First-principles data

wurtzite ZnS (P63mc), Cd substituting for Zn, 1 in 18 by LDA (remark: doubtful: it includes the strain energy of another functional's geometry) => substitution energy E_sub 0.6 eV
clausthalite (PbSe), neutral point defect Hᵢ, periodic cell with 32 atoms by PBE => largest displacement of a host atom 0.285 Å
rhombohedral BN by LDA => volume 8 A^3/atom [experiment: BN (F-43m): volume = 5.91 Å³/atom (diffraction)]
MgZr₃ (Pm-3m), (111) face, slab thickness = 7.7 Å by PW91 => density of electronic states g(E) within roughly 0.2 eV on either side of the Fermi level 1.641 states/eV per atom
K₂PtS₂ (C2/m), point defect Cu_Pt, 1 of 7 replaced by PBE => M_tot per cell 1 μ_B, maximum spin magnetic moment on a single atom 0.297 μ_B
YTaMoW₃ (R3m) by PBE => formation energy from the elements 0.1 eV per atom
In₈Te₃Se₃S₂ (P3m1), point defect Si_In (site 4 of 8), dopant: Si, 12.5% by PBE+D3(BJ) => a 4.092 Å, cell parameter along the c axis 33.03 Å, ⟨d_NN⟩ (dopant site, 4-fold coordination) 2.518 Å, relative change in volume per atom -1.791 %
4Hb-TaSe2 (P63/mmc), sheet, 4 layers by optB86b-vdW (remark: doubtful) => WF 5.6 eV
Li4SiGeO6 (Cm) by PBEsol => ρ 3.038 g/cc, mean distance to the closest neighbouring atom 1.757 Å, a 5.424 Å, lattice parameter b 9.504 Å, cell parameter along the c axis 4.759 Å, cell angle beta (conventional cell) 90.18 degrees
ordered In₀.₅Al₀.₅N (P3m1) by PBEsol => c44 62.07 GPa
K2S (Fm-3m), (111) surface, 8.3 Å film by HSE06@PBE => VBM depth below vacuum 4.0 eV
rock-salt NaH by PBE => computed largest gap near E_F 3.795 eV, computed HOMO-LUMO energy gap ΔE_HL 3.795 eV